crystal; space group; system; theory; remark; result; experiment
Fe3Co2Ni5; P3m1; Cu substituting for Ni (site 5 of 5), 5% Cu; r2SCAN meta-GGA; -; "DOS near EF (about ±0.4 eV) 0.922 states/eV per atom; spin polarization around the Fermi energy -72.00 %; net magnetic moment of the simulation cell (spin only) 60.91 μB; largest local spin magnetic moment μ_spin 2.783 μB"; -
Pd₃PtAu₂Zn₂ intermetallic; I4mm, No. 107; -; PET-OMat-S (machine-learned potential); -; "aggregate shear-wave velocity VS 1.703 km s⁻¹; Debye temperature from elastic wave velocities 229.2 K"; -
Pb₄Sn₂S₃Te₃; P3m1, No. 156; Ga dopant on a Sn site (next to 3 S and 3 Te), 1 in 6; SCAN+rVV10; doubtful: the moment doesn't fit the electron count, so bands are partly filled on this k-mesh; "net magnetic moment of the simulation cell (spin only) 0.555 μB; largest local spin magnetic moment μ_spin 0.045 μB"; -
Pd₂CuIn₄ intermetallic; R3̄m, No. 166; -; r2SCAN meta-GGA; -; DOS near EF (about ±0.2 eV) 0.403 states/eV per atom; -
Au4Cu5Zn; C2/m; (110) surface, 11.2 Å film; HSEsol; -; work function Φ 4.72 eV; -
Sn₂GeCl₈; P2₁/c, No. 14; -; HSE06 hybrid DFT; doubtful: it includes the strain energy of another functional's geometry; Sn₃Cl₈–Ge₃Cl₈ mixing energy (P21/c endmembers as reference) 21.93 meV atom⁻¹; -
ZnCN2; I-42d; Cd substituting for Zn, 1 in 12; DSH; -; "calculated maximum bandgap in the neighbourhood of the Fermi energy 5.965 eV; calculated energy of the lowest unoccupied state relative to the highest occupied state 5.965 eV"; undoped ZnCN2 (I-42d): band gap = 4.32 eV (indirect gap)
magnesium scandium iridium boride (Mg₂Sc₂Ir₄B); I4/mmm, No. 139; N dopant on a B site, 1 in 4; HSE06 hybrid DFT; -; substitutional energy 1.92 eV; -
ScNbRuRh intermetallic; F4̄3m, No. 216; (110)-oriented surface, 6.7 Å film; r2SCAN meta-GGA; -; "mean nearest-neighbour (NN) spacing 2.664 Å; height difference between the highest and lowest nuclei in the film 4.986 Å; shortest nearest-neighbor distance 2.581 Å"; -
scandium copper phosphide (ScCu₄P₂); R3̄m, No. 166; (112̄0)-oriented surface, 5.9 Å film; DFT (PBEsol); -; surface energy 1.38 J m⁻²; -
CaRuAsF (100); P4/nmm, No. 129; 6.0 Å film; rev-vdW-DF2; doubtful: it includes the strain energy of another functional's geometry; surface energy 1.42 J m⁻²; -
scandium aluminum nitride (ScAl₄N₅); Cm, No. 8; O dopant on a N site (site 4 of 5), 1 in 15; HSE06 hybrid DFT; doubtful; "net magnetic moment of the simulation cell (spin only) 0.250 μB; largest local spin magnetic moment μ_spin 0.039 μB"; -
Al₄Se₄TeS; Pmm2, No. 25; -; DFT (PBEsol); -; volume 27.3 Å3/atom; -
Cd₂Zn₅S₅Te₂; R3m, No. 160; N dopant on a S site (site 1 of 5), 1 in 15; DFT (PBEsol); doubtful; "net magnetic moment of the simulation cell (spin only) 0.238 μB; largest local spin magnetic moment μ_spin 0.025 μB"; -
RbFeS₂O₈; P3̄, No. 147; Cl dopant on an O site (4-fold site), 1 in 24; r2SCAN+rVV10; not the ground state; substitutional energy 2.21 eV; -
NiZnAs; P4/nmm; -; DFT-LDA; -; "DOS near EF (about ±0.2 eV) 0.436 states/eV per atom; Voigt–Reuss–Hill shear modulus 49.31 GPa; Young's modulus E in the Hill approximation 131.6 GPa; C11 195.9 GPa; C12 83.06 GPa; C13 96.02 GPa"; -
Mg₂SSe (010); Pmmn, No. 59; 5.3 Å film; HSE06 hybrid DFT; -; conduction band minimum below the vacuum level 2.48 eV; -
V₂AlC MAX phase; P6₃/mmc, No. 194; Ge dopant on a C site, 1 in 8; LAK; doubtful: it includes the strain energy of another functional's geometry; substitutional energy 5.34 eV; -
La5RuSn2; Pbam; (010) surface, 12.5 Å film; r2SCAN+D3(BJ)+SOC; -; calculated band gap 0.00 eV; -
HfGeO₄; C2/c, No. 15; Rh dopant on a Ge site, 1 in 4; DFT (PBEsol); -; "net magnetic moment of the simulation cell (spin only) 1 μB; largest local spin magnetic moment μ_spin 0.591 μB"; -
RuAl₁₂ intermetallic; Im3̄, No. 204; (001)-oriented surface, 3.7 Å film; r2SCAN meta-GGA; -; work function Φ 4.12 eV; -
tantalum sulfide (TaS₂); -; Br dopant on a S site in a sheet, 1 in 24; r2SCAN+SOC; -; work function Φ 5.32 eV; -
Ta4InC2As; P-6m2; neutral As vacancy, 32-atom cell, from the pure elements; DFT (PBEsol); -; defect formation enthalpy ΔHf 2.24 eV; -
cadmium mercury zinc selenide (CdHgZn₂Se₄); P1, No. 1; Ga dopant on a Zn site (site 2 of 2), 1 in 8; r2SCAN meta-GGA; -; "lattice parameter a 4.195 Å; unit-cell parameter b 7.242 Å; c 7.309 Å; average nearest-neighbor distance at the 4-coordinate dopant site 2.559 Å; volumetric strain based on volume per atom 1.367 %"; -